Calculated properties

PET-OMAD-S (machine-learned potential) gives In6BiSbTe4 (C2/m, monoclinic) a bulk modulus of 46 GPa.

PET-OMAD-S (machine-learned potential) gives NaSr2LaSe4 (P2/m) a volume of 28.8 Å³/atom.

rSCAN predicts that Cs2AuAs (Cmcm) (remark: doubtful: it includes the strain energy of another functional's geometry) has an energy of formation of -0.57 eV/atom.

r²SCAN predicts that CuPtO3 (R-3) has a density of states within about 0.2 eV of the Fermi level of 0.806 states/eV per atom.

MACE-MPA-0 (machine-learned potential) predicts that V5Ru (Cmmm, orthorhombic) has a lowest optical phonon at the zone centre (negative if imaginary) of 186.2 cm⁻¹.

GGA-PBEsol predicts that Rb2KAu3As2 (R-3m, rhombohedral) (at 2 GPa) has a lowest optical phonon at the zone centre (negative if imaginary) of 42.51 cm⁻¹.

HSE predicts that B2NP (P-4m2, tetragonal) (at 2 GPa) has a change in volume of -0.813 %.

OFR2 predicts that Au3InSnBi (R3, rhombohedral) has a density of states within about 0.2 eV of the Fermi level of 0.414 states/eV per atom.

HISS+SOC predicts that MgHg2ZnSe4 (R3m, rhombohedral) (+2.4% uniaxial strain along [0001]) has a computed smallest direct gap of 1.111 eV, an energy relative to the unstrained cell of 3.547 meV/atom and a uniaxial stress, positive in tension of 1.822 GPa.

r²SCAN gives delafossite AgAlO2 (R-3m, rhombohedral) (-0.8% biaxial strain in the (0001) plane) a volume of 10.8 Å³/atom. When unstrained AgAlO2 (P63/mmc) is measured, the volume is 11.09 Å³/atom (diffraction).

PET-MAD-S 1.6 (machine-learned potential) gives Ti2AgGa (Fm-3m, cubic) (remark: without LO-TO splitting) a top optical phonon of 216 cm-1.

r²SCAN predicts that Li2HfWO6 (R-3, rhombohedral) has a lowest optical phonon at the zone centre (negative if imaginary) of 112.7 cm⁻¹, a mean electronic relative permittivity of 4.874, a long-wavelength refractive index (mean over directions) of 2.208 and a birefringence (extraordinary less ordinary index) of 0.053.